According to r²SCAN, La4In4SeS [C2/m] has an atomic volume of 28.8 Å3/atom.
According to optB88-vdW, GeP2 [Pa-3] has a N(E) within ~0.4 eV of E_F of 0.347 states/eV per atom.
According to PET-OMat-S (machine-learned potential), Sc6Ir3Ni2Pd [Cmmm] has a Hill-averaged shear modulus G_H of 54.09 GPa, a Hill-averaged Young's modulus of 142.3 GPa, a highest zone-center phonon frequency of the computed cell of 309.9 1/cm, a formation energy referenced to the P4/mmm phases of Sc₂IrPd and Sc₂IrNi of 7.309 meV per atom, a polycrystalline Poisson's ratio ν (Hill average) of 0.315 and a longitudinal wave speed c_L in a polycrystal of 4.766 km/s.
According to r²SCAN, Pd₅Mg [Cmmm] has a formation enthalpy of -0.34 eV/atom.
According to LDA, Zr₃CN₂ [P3̄m1] has a formation enthalpy of -1.80 eV/atom.
According to PBEsol, ScV₃B₈ [P6/mmm] has a softest optical mode frequency at q = 0 (negative if unstable) of 175.5 1/cm, a ρ_ph(300 K) in the ab plane of 10.08 μΩ-cm, a phonon-limited electrical resistivity ρ_c at 300 K of 16.59 μΩ-cm, a total EPC strength λ of 0.240 and an electron mean free path λ (300 K) of 12.11 nm.
According to HSE06, WRu₂Zn [Fm3̄m] (P = 7.5 GPa) has a calculated E_g of 0.00 eV.
At the r²SCAN level, Al5PSb4 [I-4] (+2.4% biaxial strain in the (001) plane) shows a softest optical mode frequency at q = 0 (negative if unstable) of 89.61 1/cm, a direction-averaged lattice contribution to the thermal conductivity at 300 K of 31.16 W m-1 K-1, a basal-plane (⊥ c) lattice thermal conductivity at T = 300 K of 31.88 W m-1 K-1, a lattice thermal conductivity κ_L along c at 300 K of 29.73 W m-1 K-1 and a directionally averaged lattice thermal conductivity at 300 K without isotope scattering of 31.88 W m-1 K-1.
According to PBEsol, BaSiSe₃ [C2/m] has a softest optical mode frequency at q = 0 (negative if unstable) of 33.80 1/cm, a mean electronic dielectric constant ε_∞ of 6.501 and an orientationally averaged refractive index in the long-wavelength limit of 2.550.
According to PBEsol, LiCuSc2Se4 [I-42m] (+1.8% shear strain between [100] and [001]) has a static dielectric constant of 9.7.
At the PBEsol level, LaCo₃Pd₂ [Cmmm] (uniaxial strain ε = -1% along [010]) shows a N(E) within ~0.2 eV of E_F of 1.006 states/eV per atom, a degree of spin polarisation around E_F of -64.86 %, a maximum local spin moment of 1.575 μ_B, a strain energy of 0.873 meV per atom and a tension-positive uniaxial stress of -1.675 GPa.
At the MACE-MPA-0 (machine-learned potential) level, ScRuGa [Cmcm] (remark: without LO-TO splitting) shows an ω_max(Γ) of 254 1/cm.
At the PBEsol level, Mo₂Ag₂Cu [I4mm] shows a softest optical mode frequency at q = 0 (negative if unstable) of 82.01 1/cm.
At the r²SCAN level, Nb₃MoRu₂ [Cmmm] shows an atomic volume of 16.0 Å3/atom.
According to optB88-vdW, NbIrCuAl [F-43m] has an atomic volume of 15.0 Å3/atom.
According to PBEsol, RbScMnCl6 [P312] has a softest optical mode frequency at q = 0 (negative if unstable) of 52.81 1/cm.
At the HISS level, Cu2MnZrSe4 [Fmm2] shows a maximum local spin moment of 4.591 μ_B.
At the PBEsol level, ordered Sn₀.₅Ge₀.₅O₂ [I4̄m2] (under biaxial strain of +1% in the (001) plane) shows an atomic volume of 12.3 Å3/atom.
At the r2SCAN+D3(BJ) level, TiMo₂Se₆ [P3m1] shows a softest optical mode frequency at q = 0 (negative if unstable) of 21.37 1/cm.
At the PET-OMAD-S (machine-learned potential) level, ordered Sc₀.₅In₀.₅N [I4₁/amd] shows a Hill-averaged shear modulus G_H of 108.7 GPa, a Hill-averaged Young's modulus of 271.2 GPa, an elastic constant C11 of 292.0 GPa, an elastic constant C12 of 104.8 GPa, an elastic constant C13 of 127.3 GPa and an elastic constant C33 of 312.1 GPa.
As measured, Ti3N4 (I-43d) has a bulk modulus of 290 GPa (X-ray P-V equation of state in a diamond anvil cell). At the PBEsol level, Ti₃N₄ [C2/m] shows a bulk modulus B_0 of 225 GPa.
According to HSE12s, Sr₂PtSe [R3̄m] (keeping the Ba₂PtSe lattice) has a calculated E_g of 1.78 eV.
In the lab, MgScAlO4 (R-3m) shows a thermal conductivity of 6.2 W/(m K) (295 K, dc heated bar). At the r²SCAN level, MgScAlO₄ [Imma] shows a direction-averaged lattice contribution to the thermal conductivity at 300 K of 22.53 W m-1 K-1 and a directionally averaged lattice thermal conductivity at 300 K without isotope scattering of 22.68 W m-1 K-1.
At the OFR2 level, ScZn₂Si [P4/mmm] shows a N(E) within ~0.2 eV of E_F of 0.262 states/eV per atom and a Fermi-surface average of v_F of 8.587 10⁵ m/s.